DFT results

| Crystal | Space group | Case | Functional | Remark | Result | experiment |
|---|---|---|---|---|---|---|
| In2 Ni1 Pd9 | P4/mmm, tetragonal | - | mBEEF | - | electronic density of states near the Fermi level (within about 0.4 eV) 0.811 states/eV per atom; spin polarisation near the Fermi level -20.90 %; largest single-site spin moment (m_max) 1.085 μB | - |
| Al1 As4 Ga4 P1 | R3m, rhombohedral | - | r2SCAN-L | - | calculated minimum direct band gap 1.114 eV | - |
| Au3 Cu7 | C2/m, monoclinic | - | r2SCAN+SOC | - | electronic density of states near the Fermi level (within about 0.2 eV) 0.277 states/eV per atom | - |
| Cs1 Ge1 S3 | P-1, triclinic | constrained to the CsSnS₃ lattice | HSE06 | - | calculated E_g 2.39 eV | - |
| tetragonal dimolybdenum nitride | - | uniaxial strain ε = +0.8% along [110] | PBEsol+DMFT | - | max. long-lived d moment (PM state) 0.118 μB; max. d-shell μ_inst 1.735 μB; quasiparticle mass renormalization 1.147 | - |
| In3CuAl3Ge2 | P-62m | - | r²SCAN | - | formation energy from the elements 0.09 eV/atom | - |
| Ag1 Hg2 In1 S4 | Pmn2₁, orthorhombic | - | MACE-MPA-0+D3(BJ) (machine-learned potential) | - | incompressibility 53 GPa | - |
| Ru1 Si4 Zr4 | C2/m, monoclinic | - | PBEsol | - | V/N 16.8 Å^3/atom | - |
| Al2 Ga3 In2 P7 | R3m, rhombohedral | uniaxial strain ε = +1.5% along [1-100] | GFN1-xTB (tight binding) | - | V/N 23.2 Å^3/atom | - |
| Ag1 Cu2 P1 Te4 | I-42m, tetragonal | - | WC | - | softest optical mode frequency at q = 0 (negative if unstable) 33.29 cm⁻¹ | - |
| Ag8 Ta1 | I4/mmm, tetragonal | P = 4 GPa | EAM (force field) | - | V/N 17.1 Å^3/atom | - |
| wolframite-type gallium orthotantalate | P2/c, monoclinic | - | PET-OMAD-S (machine-learned potential) | - | V/N 10.6 Å^3/atom | - |
| Ba2 O6 Sc1 Ta1 | P4/mmm, tetragonal | - | r²SCAN | - | density 7.042 g/cc; average nearest-neighbour interatomic distance 2.173 Å; cell parameter a 4.108 Å; cell parameter along the c axis 8.335 Å; Sc-site bond length averaged over the 6 nearest neighbours 2.109 Å | - |
| Ne (neon) | Im-3m, cubic | (001) in-plane biaxial strain of +1% | HSE06+D3 | - | CBM effective mass 0.76 m_e | unstrained Ne (solid, Fm-3m): electron mass 0.5 m_e (from Wannier series of methyl iodide impurity, impurity absorption spectra) |
| Cu1 F4 Pt1 | Immm, orthorhombic | - | HSE06 | doubtful: the k-mesh, or the interpolation on it, may be too coarse | magnetization M 0.11 μ_B/atom | - |
| post-perovskite MgGeO3 | Cmcm | +2% biaxial strain in the (100) plane, other dimensions held | GLLB-SC | - | calculated E_g 4.97 eV | unstrained MgGeO3 (Pbca): optical gap 5.68 eV (polycrystal, 295 K, diffuse reflectance) |